{"compound": "Rh4SnAs", "space_group": "R-3m", "method": "PET-OMat-S (machine-learned potential)", "atomic volume [Å³ per atom]": 17.2}
{"compound": "CdSiN2", "space_group": "R3m", "method": "PBE+D3(BJ)", "atomic volume [Å³ per atom]": 12.2}
{"compound": "Ge2SiN4", "space_group": "Cc", "system": "-2% uniaxial strain along [010]", "method": "PET-MAD-S 1.6+D3(BJ) (machine-learned potential)", "atomic volume [Å³ per atom]": 10.5}
{"compound": "Hf2SnSiO8", "space_group": "I-4m2", "method": "PBE", "atomic volume [Å³ per atom]": 12.2}
{"compound": "silver sulfobromide (Ag3SBr)", "space_group": "R3", "method": "vdW-DF-cx", "atomic volume [Å³ per atom]": 21.9}
{"compound": "SrSc2B2O7", "space_group": "R32", "method": "MACE-MPA-0+D3(BJ) (machine-learned potential)", "atomic volume [Å³ per atom]": 16.7}
{"compound": "V3W", "space_group": "Fm-3m", "method": "r2SCAN", "atomic volume [Å³ per atom]": 13.9}
{"compound": "InGaAl4Sb6", "space_group": "P3m1", "system": "+0.8% biaxial strain in the (0001) plane", "method": "PET-OMat-S (machine-learned potential)", "atomic volume [Å³ per atom]": 31.6}
{"compound": "AgIn", "space_group": "C2/m", "system": "+1.5% biaxial strain in the (001) plane", "method": "LDA", "atomic volume [Å³ per atom]": 20.0}
{"compound": "TiF2Cl2", "space_group": "Cmmm", "system": "+0.5% biaxial strain in the (010) plane", "method": "r2SCAN+D3(BJ)", "atomic volume [Å³ per atom]": 22.7}
{"compound": "Ni2OS", "space_group": "R-3m", "method": "PET-OMat-S (machine-learned potential)", "atomic volume [Å³ per atom]": 12.4}
{"compound": "CoNi2CuAl4", "space_group": "Pmmm", "system": "-0.75% uniaxial strain along [001]", "method": "PET-OMat-S (machine-learned potential)", "atomic volume [Å³ per atom]": 12.2}
{"compound": "zinc-blende indium monophosphide", "space_group": "F-43m", "method": "RPBE", "atomic volume [Å³ per atom]": 27.1, "expt.": "volume = 25.41 Å³/atom (diffraction)"}
{"compound": "Fe7Co", "space_group": "Im-3m", "method": "PBE", "atomic volume [Å³ per atom]": 11.6}
{"compound": "TaWCo3Cu", "space_group": "R3m", "method": "EAM (force field)", "atomic volume [Å³ per atom]": 13.0}
{"compound": "Ruddlesden–Popper Sr2FeO3F", "system": "+1% biaxial strain in the (001) plane", "method": "PBE", "atomic volume [Å³ per atom]": 14.5, "expt.": "unstrained Sr2FeO3F (P4/nmm): volume = 14.05 Å³/atom (293 K, diffraction)"}